Calculated properties

Compound	Space group	Case	observed	Functional	Remark	Result
hexagonal AlGaInN3	P63mc	titanium on the indium site (TiIn), 1 in 8	-	HSE06	-	calculated widest gap in the density of states around E_F 1.896 eV; calculated gap between the highest occupied and lowest unoccupied levels 0.000 eV
rhombohedral Al3O7P	R3m	neutral vacancy on the aluminum sublattice (VAl), 33-atom cell	-	PBEsol	-	calculated widest gap in the density of states around E_F 4.782 eV; calculated gap between the highest occupied and lowest unoccupied levels 0.035 eV
monoclinic AgIn2SbTe2	Cm	zinc on the indium site (ZnIn), 1 in 12	-	HSE06	-	calculated widest gap in the density of states around E_F 0.418 eV; calculated gap between the highest occupied and lowest unoccupied levels 0.000 eV
rhombohedral AgCNO	R-3	cobalt on the silver site (CoAg), 8.33% Co	-	vdW-DF2	-	calculated widest gap in the density of states around E_F 0.939 eV; calculated gap between the highest occupied and lowest unoccupied levels 0.939 eV
tetragonal GeO4Si	I-4	gallium on the germanium site (GaGe), 1 in 5	-	DD-RSH-CAM	doubtful: the k-mesh, or the interpolation on it, may be too coarse	calculated widest gap in the density of states around E_F 6.373 eV; calculated gap between the highest occupied and lowest unoccupied levels 0.000 eV
LiSbF6	R-3	Zn substituting for Li, 1 in 4	-	HSE06	-	calculated widest gap in the density of states around E_F 6.284 eV; calculated gap between the highest occupied and lowest unoccupied levels 0.000 eV
cubic H4KRb3	Pm-3m	-	-	LDA	-	calculated widest gap in the density of states around E_F 2.236 eV; calculated gap between the highest occupied and lowest unoccupied levels 2.236 eV
orthorhombic O4SnSr2	Cmce	hafnium on the tin site (HfSn), 1 in 4	undoped O4SnSr2 (Cmce): optical gap = 4.6 eV (roughly, at an unstated temperature, by optical absorption)	HISS	-	calculated widest gap in the density of states around E_F 6.008 eV; calculated gap between the highest occupied and lowest unoccupied levels 6.008 eV
AgCdAlTe3	Cm	Co substituting for Al, 1 in 6	-	HSE06+SOC	doubtful: the cells may be in different spin or electronic states, so their differences needn't come from the stated change	calculated widest gap in the density of states around E_F 0.871 eV
tetragonal O6Sr2TiZr	I4/m	neutral vacancy on the oxygen sublattice (VO) (4-fold site), 30-atom cell	-	HSEsol	doubtful: the moment doesn't fit the electron count, so bands are partly filled on this k-mesh	calculated widest gap in the density of states around E_F 2.282 eV; calculated gap between the highest occupied and lowest unoccupied levels 0.000 eV; total magnetic moment per cell 1.495 μ_B; maximum site-projected spin moment 0.355 μ_B
two-layer pseudowollastonite (CaSiO3)	C2/c	Ag substituting for Ca (site 2 of 2), 1 in 6	-	HSE06	-	calculated widest gap in the density of states around E_F 3.422 eV; calculated gap between the highest occupied and lowest unoccupied levels 2.374 eV; total magnetic moment per cell 1 μ_B; maximum site-projected spin moment 0.570 μ_B
rhombohedral GaLiMn2O6	R3	neutral vacancy on the lithium sublattice (VLi), 40-atom cell	-	HSE06	-	calculated widest gap in the density of states around E_F 1.630 eV; calculated gap between the highest occupied and lowest unoccupied levels 0.000 eV; total magnetic moment per cell 23 μ_B; maximum site-projected spin moment 3.014 μ_B
tetragonal MgSSe2Zn2	I-4m2	antimony on the selenium site (SbSe), 1 in 10	-	HSE06	-	calculated widest gap in the density of states around E_F 1.267 eV; calculated gap between the highest occupied and lowest unoccupied levels 1.267 eV; total magnetic moment per cell 1 μ_B; maximum site-projected spin moment 0.305 μ_B
orthorhombic AlGa3P4	I212121	-	-	HSE06	-	calculated widest gap in the density of states around E_F 2.267 eV; calculated gap between the highest occupied and lowest unoccupied levels 2.267 eV
Al2AsSb	I-42d	Pb substituting for Al, 1 in 20	-	LDA	-	calculated widest gap in the density of states around E_F 0.733 eV; calculated gap between the highest occupied and lowest unoccupied levels 0.000 eV
trigonal Ag3RbTe2	P-3m1	-	-	RS-DDH	-	calculated widest gap in the density of states around E_F 2.764 eV; calculated gap between the highest occupied and lowest unoccupied levels 2.764 eV
tetragonal CdCu2GeTe4	I-42m	-	-	revTPSS	-	calculated widest gap in the density of states around E_F 0.272 eV; calculated gap between the highest occupied and lowest unoccupied levels 0.000 eV
tetragonal Cd3Se4Sn	I-42m	-	-	RS-DDH	-	calculated widest gap in the density of states around E_F 1.738 eV; calculated gap between the highest occupied and lowest unoccupied levels 1.738 eV
ZrTiSnS6	-	Br substituting for S (site 1 of 2) in a sheet, 1 in 24	-	PBEsol	-	calculated widest gap in the density of states around E_F 0.543 eV; calculated gap between the highest occupied and lowest unoccupied levels 0.000 eV
cubic Co4MgS8Zn	F-43m	neutral vacancy on the sulfur sublattice (VS) (next to 3 Co and 1 Mg), 28-atom cell	-	GW (G0W0@r2SCAN)	-	calculated widest gap in the density of states around E_F 1.200 eV; calculated gap between the highest occupied and lowest unoccupied levels 1.200 eV
MgCd3Hg3S7	P1	-	-	r2SCAN	-	calculated widest gap in the density of states around E_F 0.853 eV; calculated gap between the highest occupied and lowest unoccupied levels 0.853 eV
N2O6Pd	-	2D sheet	-	PBEsol	-	calculated widest gap in the density of states around E_F 1.687 eV; calculated gap between the highest occupied and lowest unoccupied levels 1.687 eV
MgZn4S4Se	Imm2	-	-	PBEsol	-	calculated widest gap in the density of states around E_F 1.937 eV; calculated gap between the highest occupied and lowest unoccupied levels 1.937 eV
Mo2S2SeTe	-	iodine on the sulfur site (IS) (site 1 of 2) in a sheet, 1 in 12	-	HSE06	-	calculated widest gap in the density of states around E_F 1.497 eV; calculated gap between the highest occupied and lowest unoccupied levels 0.000 eV